[HISS] MgCd5Te6 in R3, neutral Cd vacancy (site 3 of 3), 24-atom cell (remark: doubtful: the moment doesn't fit the electron count, so bands are partly filled on this k-mesh): computed width of the largest electronic gap close to EF = 1.724 eV, computed energy gap between occupied and unoccupied states = 0.000 eV, net μ_spin per cell = 0.753 Bohr magnetons, maximum local spin moment = 0.245 Bohr magnetons
[r2SCAN] ordered Mg0.4Cd0.2Zn0.4O in I-4m2, yttrium substituting for magnesium, site fraction 1/10: computed width of the largest electronic gap close to EF = 1.565 eV, computed energy gap between occupied and unoccupied states = 0.000 eV
[HSE06+D3(BJ)] ScTaS4 in P2/m, phosphorus substituting for sulfur (next to 2 Sc and 1 Ta), site fraction 1/16: computed width of the largest electronic gap close to EF = 0.276 eV, computed energy gap between occupied and unoccupied states = 0.000 eV
[B3LYP] TiVO3 in R3c, manganese substituting for vanadium, site fraction 1/8: computed width of the largest electronic gap close to EF = 1.285 eV, computed energy gap between occupied and unoccupied states = 1.285 eV, net μ_spin per cell = 2 Bohr magnetons, maximum local spin moment = 4.427 Bohr magnetons
[AK13] nickel monoxide (NiO) in R-3m: computed width of the largest electronic gap close to EF = 2.055 eV, computed energy gap between occupied and unoccupied states = 2.055 eV [expt.: band gap 3.5 eV (4 K, optical reflectivity)]
[r2SCAN0] In5GaAl3As9 in P1, far configuration: computed width of the largest electronic gap close to EF = 2.032 eV, computed energy gap between occupied and unoccupied states = 2.032 eV
[optB88-vdW] ordered Ge0.2Si0.8O2 in F222, neutral oxygen-site vacancy (site 1 of 3), 30-atom simulation cell: computed width of the largest electronic gap close to EF = 4.198 eV, computed energy gap between occupied and unoccupied states = 4.198 eV
[HISS] Zn4In4PO9 in R3m, middle pair: computed width of the largest electronic gap close to EF = 0.910 eV, net μ_spin per cell = 2 Bohr magnetons, maximum local spin moment = 0.475 Bohr magnetons